Computed values

Task: estimate the PBEsol+DMFT at 600 K with no U on the anions result for schafarzikite (FeSb2O4).
Answer: DMFT absorption onset (α = 5 μm⁻¹) in the insulating state 2.7 eV, α(633 nm) from DMFT 1.2 per μm, DMFT reflectance at 633 nm 18 %, paramagnetic-phase gap from DMFT optics 1.0 eV and fraction of incident solar energy absorbed by the 200 nm insulating layer in DMFT 23 %

Experiment gives ZnSnAsP (alloy, I-42d) a thermal conductivity of 2.3 W/(m K) (300 K, flash thermal diffusivity).
Q: What does r2SCAN+rVV10 give for ZnSnAsP (space group Cc) (temperature: 300)?
A: The c-axis lattice thermal conductivity at 300 K from the Boltzmann transport equation with r2SCAN is 23.37 W/m·K.

Task: estimate the anisotropic Eliashberg theory in r2SCAN result for MgTi4N5 (space group C2/m, monoclinic) (spin-orbit: if heavy).
Answer: r2SCAN superconducting critical temperature from the anisotropic Eliashberg equations with any spin–orbit coupling (SOC) correction applied 11.2 K

Q: What does r2SCAN give for Sc2HfSe4 (space group C2/m, monoclinic)?
A: The density is 6.20 g/cm^3, the decomposition energy ΔEd (compound minus competing phases) is 56 meV/atom, the energy of cohesion is 5.25 eV atom⁻¹ and the total density of states (TDOS) at EF is 0.38 per eV per atom.

Task: estimate the Boltzmann equation in the hybrid HSE06 result for Ca2V3O8 (space group C2/m, monoclinic).
Answer: coherence fraction κC/κL at 300 K (HSE06, BTE) 12.50 % and mean relative phonon linewidth at 300 K (HSE06) 4.2 %

Task: estimate the PBEsol result for the perovskite SrCeO3 (121) surface.
Answer: IP 5.32 eV

Task: estimate the r2SCAN, on the structure from HSEsol result for MgIn2SnAs4 (space group I-42m, tetragonal).
Answer: ion-clamped dielectric constant from the r2SCAN meta-GGA 10.69

Task: estimate the r2SCAN result for Ca2GaSn (space group Amm2, orthorhombic).
Answer: density 3.94 g/cm^3, decomposition energy ΔEd (compound minus competing phases) 17 meV/atom, energy of cohesion 3.25 eV atom⁻¹ and total density of states (TDOS) at EF 0.27 per eV per atom

Q: What does rev-vdW-DF2 give for GaAsSe (space group Pnma, orthorhombic)?
A: The total magnetic moment per atom is 0.00 μB per atom.

Q: What does r2SCAN give for ZnInAlO4 (space group Cmcm, orthorhombic)?
A: The density is 5.59 g/cm^3, the decomposition energy ΔEd (compound minus competing phases) is 92 meV/atom and the energy of cohesion is 4.93 eV atom⁻¹.

Q: What does r2SCAN give for MgIn2O4 (space group P4122)?
A: The density is 6.04 g/cm^3, the decomposition energy ΔEd (compound minus competing phases) is 27 meV/atom and the energy of cohesion is 4.69 eV atom⁻¹.

Q: What does r2SCAN give for the Pt8Si2B (010) surface (space group C2/m, monoclinic)?
A: The surface energy is 1.76 J/m².

Task: estimate the r2SCAN result for Sc2WC2 (space group C2/c, monoclinic).
Answer: total magnetic moment per atom 0.00 μB per atom

In experiments on CuGaSe2 (I-42d), the formation enthalpy is -316.6 kJ/mol.
Q: What does r2SCAN give for chalcopyrite CuGaSe2 (space group I-42d)?
A: The ΔHf is -0.57 eV atom⁻¹.

Task: estimate the PBEsol, with the gap widened to HSE06's result for CuZn2AlTe4 (space group I-4, tetragonal) (carriers: electrons).
Answer: optical dielectric constant ε∞ with the gap opened to match HSE06 7.8 and static dielectric constant with the band gap corrected to the HSE06 value 10.0

Q: What does r2SCAN+rVV10 give for NaInCl4 (space group C2/m, monoclinic)?
A: The total magnetic moment per atom is 0.00 μB per atom.

Task: estimate the r2SCAN result for X2 phase Y2SiO5.
Answer: total magnetic moment per atom 0.00 μB per atom

Task: estimate the vdW-DF-cx result for Au3In2 (space group P-3m1, trigonal).
Answer: volume per atom 20.9 Å³ per atom

Q: What does PBEsol give for YThN2 (space group P4/mmm, tetragonal)?
A: The ρ(300 K) is 12.1 μΩ-cm.

Task: estimate the HSE06 result for AgCd2AlS4 (space group I-42m).
Answer: computed band gap 2.47 eV

Task: estimate the HSE06 result for TiO(SO4) (space group Pnma, orthorhombic).
Answer: total magnetic moment per atom 0.00 μB per atom

Task: estimate the r2SCAN result for the NiPdSn4 (101) surface (space group P4/mmm, tetragonal) (without spin polarization).
Answer: WF 4.31 eV

Task: estimate the HSE06, on the structure from r2SCAN+U result for ZnFeRhO4 (space group Imma).
Answer: ε∞ 5.23

Task: estimate the perturbation theory (r2SCAN) result for BaSbSe2F (space group P-1).
Answer: ε_inf specified in the AMSET settings 6.0

Experimentally, Ni2Ga3 (P-3m1) has a volume of 13.89 Å³/atom (diffraction).
Q: What does r2SCAN give for Ni2Ga3 (space group P-3m1, trigonal)?
A: The volume per atom is 13.6 Å³ per atom.

In the lab, MoN (phase not stated) shows a formation enthalpy of -70 kJ/mol.
Q: What does r2SCAN give for MoN (space group P63/mmc)?
A: The ΔHf is -0.50 eV atom⁻¹.

Q: What does r2SCANh give for Mg2Si2AsP3 (space group C2, monoclinic)?
A: The volume per atom is 21.4 Å³ per atom.

Task: estimate the HSE06 result for ZrSnO4 (space group P2/c, monoclinic).
Answer: computed band gap 5.29 eV

Q: What does strained cells' stresses (r2SCAN+rVV10) give for TlTeI3 (space group P1)?
A: The longitudinal modulus CL as entered in AMSET is 20 GPa.

Q: What does r2SCAN give for the ZrNi4As2 (211) surface (space group P42/mnm, tetragonal)?
A: The surface energy is 1.52 J/m².

Q: What does r2SCAN+rVV10 give for TiFePd6 (space group P4/mmm, tetragonal)?
A: The ΔHf is -0.42 eV atom⁻¹.

Task: estimate the r2SCAN result for LiPd2In4 (space group P4/mmm, tetragonal).
Answer: volume per atom 19.4 Å³ per atom